DFT results

TiO2 (space group P42/nmc)
functional: GGA-PBEsol
atomic volume: 9.7 A^3/atom
experimental value: TiO2 (P42/mnm): volume = 10.41 Å³/atom (diffraction)

ordered KCl0.5Br0.5 (space group P4/mmm), at 3 GPa
functional: PET-MAD-S 1.6+D3(BJ) (machine-learned potential)
atomic volume: 28.9 A^3/atom